DFT results

calcium iridate [Cmcm], 16 GPa
functional: DFT (r2SCAN)
remark: doubtful
magnetic moment: 0.2 μB per atom
measured: CaIrO3 (Cmcm) at ambient pressure: saturation moment per atom 0.008 μB (polycrystal, 5 K, SQUID magnetometry)

La3Tl [Pm-3m], +1.5% biaxial strain in the (001) plane, other dimensions held
functional: DFT (PBEsol)
mean distance to the nearest neighbour: 3.540 Å
shortest distance from La to its first shell of neighbours: 3.540 Å
longest distance from La to its first shell of neighbours: 3.566 Å

Ru2PbBaO6 [Imm2]
functional: DFT (LDA)
density of states within about 0.2 eV of the Fermi level: 0.768 states/eV per atom
spin polarisation near the Fermi level: 0.83 %
largest spin moment on one atom: 0.571 μB

CuAu-I ordered In0.5Ga0.5As
functional: DFT (PBE)
remark: without LO-TO splitting
highest zone-center phonon: 226 cm⁻¹

3C-SiC [F-43m], -2% biaxial strain in the (111) plane
functional: DFT (PBEsol)
calculated band gap: 1.1 eV
measured: unstrained SiC (β (cubic, 3C), F-43m): band gap 2.3 eV

zirconium disulphide [P-3m1]
functional: PBE+D3(BJ)
volume: 22 Å³ per atom

NbVSe4 [P21/c], non-spin-polarized
functional: rev-vdW-DF2
density of states within about 0.4 eV of the Fermi level: 0.801 states/eV per atom

Zn2RbBO3Br2 [R32]
functional: PBEsol+D3
remark: doubtful: it includes the strain energy of another functional's geometry
formation energy: -1.8 eV per atom

Cu2CdPbO4 [P4mm]
functional: rev-vdW-DF2
formation energy: -0.7 eV per atom

SrAg2ZrSn2 [R3m]
functional: MACE-MPA-0 (machine-learned potential)
lowest optical phonon at the zone centre (negative if imaginary): 51.66 cm⁻¹

LaYAl2O6 [R32], +0.75% biaxial strain in the (10-10) plane
functional: DFT (r2SCAN)
remark: doubtful: the cells may differ in a second way, such as a distortion that only some of them made, so their differences needn't come from the stated change
energy relative to the unstrained cell: 0.559 meV/atom
mean in-plane stress, positive in tension: 2.882 GPa

dialuminium titanium pentaoxide [Cmc21], +2% uniaxial deformation along [010]
functional: DFT (PBEsol)
remark: doubtful
hole mass (harmonic mean over directions): 1.176 m_e